Simulation summary

Formula, Symmetry, System, Method, Remark, Result, experiment
HfTiN, Pmn21, "neutral N interstitial, 24-atom cell, from the pure elements", r²SCAN, doubtful: it includes the strain energy of another functional's geometry, formation energy E_f -3.10 eV, -
W4As4IBr3, Pm, -, PET-OMAD-S (machine-learned potential), doubtful: it includes the strain energy of another functional's geometry, E_f 0.07 eV/atom, -
h-TiAl2, -, -, PBE, -, density of electronic states g(E) within roughly 0.2 eV on either side of the Fermi level 0.448 states/eV per atom, -
Mo2C, Pbcn, -, PW91, -, density of electronic states g(E) within roughly 0.4 eV on either side of the Fermi level 0.561 states/eV per atom, -
ScVBr6, P-31m, "Ti substituting for Sc, 1 in 6", LDA, -, net magnetic moment of the simulation cell (spin only) 12.75 μB; maximum site-projected spin moment 1.856 μB, -
α-quartz SiO2, P3_121, "B substitutional on Si, 11.1% B-doped", LDA, -, net magnetic moment of the simulation cell (spin only) 1 μB; maximum site-projected spin moment 0.153 μB, -
Cu2GaScO4, P-3m1, -, LDA, -, calculated largest Eg near the Fermi energy 1.069 eV; calculated E_gap (HOMO-LUMO) 1.069 eV, -
α-Ti2O3, -, -, PBE, -, average volume per atom 10.5 Å³ per atom, volume = 10.53 Å³/atom (diffraction)
LiCaGaAs2, P3m1, -, PBEsol, -, unit-cell parameter a 4.173 Å; cell parameter along the c axis 6.968 Å; crystal density 4.213 g/cc; average nearest-neighbor distance 2.574 Å; minimum atomic pair distance r_min 2.430 Å, -
TaMoN2, P-3m1, -, PBEsol, -, wavenumber of the lowest-lying optical phonon at the Brillouin zone centre (negative if imaginary) 171.4 cm-1, -
ordered MoSe0.75Te1.25, P3m1, "Sb substitutional on Mo (site 1 of 4), on 1 of 12 sublattice sites", rev-vdW-DF2, -, "unit-cell parameter a 3.502 Å; cell parameter along the c axis 27.15 Å; doped-site bond distance d_avg, averaged over the 6 nearest neighbours 2.874 Å; change in average atomic volume 2.393 %", -
PdNiSi4, R-3m, -, optB88-vdW, -, density of electronic states g(E) within roughly 0.4 eV on either side of the Fermi level 0.319 states/eV per atom, -